Computed values

Task: estimate the rev-vdW-DF2 result for trigonal HfTi₂S₆ (space group P3̄1m).
Answer: ΔEf -1.54 eV/atom

Q: What does LDA give for rhombohedral BaNiF₆ (barium hexafluoronickelate(IV)) (space group R3̄m) ((0001)-plane biaxial strain: +4.5%, cell clamped out of plane)?
A: The orientationally averaged effective hole mass (harmonic average) is 5.518 m_e, the ΔE vs. the undeformed cell is 23.39 meV/atom and the average in-plane normal stress (+ tensile, − compressive) is 5.571 GPa.

Task: estimate the r²SCAN result for hexagonal ZrAu₂Al (space group P6₃/mmc) ((0001)-plane biaxial strain: -0.8%).
Answer: density of states N(E) averaged over approximately EF ± 0.2 eV 0.527 states/eV per atom, ΔE vs. the undeformed cell 1.879 meV/atom and average in-plane normal stress (+ tensile, − compressive) -1.906 GPa

Q: What does LAK give for orthorhombic AlTa₃ (space group Immm)?
A: The density of states N(E) averaged over approximately EF ± 0.2 eV is 0.669 states/eV per atom and the mean magnitude of the group velocity on the Fermi surface is 3.687 10⁵ m/s.

Task: estimate the PET-MAD-S 1.6+D3(BJ) (machine-learned potential) result for C10H4Br4N2 (space group Cc) (at 6 GPa).
Answer: volume 11.9 Å3/atom
Measurements on C10H4Br4N2 (Cc) at ambient pressure find a volume of 15.21 Å³/atom (110 K, diffraction).

Task: estimate the HISS+SOC result for ZrCuGa (space group P63/mmc).
Answer: calculated band gap 0.00 eV

Q: What does PBEsol give for monoclinic Ag₃HfCl₇ (space group Cm) (remark: doubtful)?
A: The orientationally averaged effective hole mass (harmonic average) is 2.248 m_e.

Task: estimate the PBEsol result for trigonal NiAgSn₆ (space group P3̄).
Answer: volume 23.4 Å3/atom

Q: What does optPBE-vdW give for monoclinic ZrSn₂S₂Se₄ (space group Cm)?
A: The volume is 26.7 Å3/atom.

Task: estimate the optB88-vdW result for monoclinic NbP₂ (niobium diphosphide) (space group C2/m) ((001)-plane biaxial strain: +2%).
Answer: ΔE vs. the undeformed cell 10.87 meV/atom and average in-plane normal stress (+ tensile, − compressive) 5.080 GPa

Q: What does PBEsol give for tetragonal YInCu₂O₂Se₂ (space group P4mm)?
A: The ΔEf is -1.34 eV/atom.

Task: estimate the PBEsol result for La4Au3Zn (space group Pmm2).
Answer: volume 26.5 Å3/atom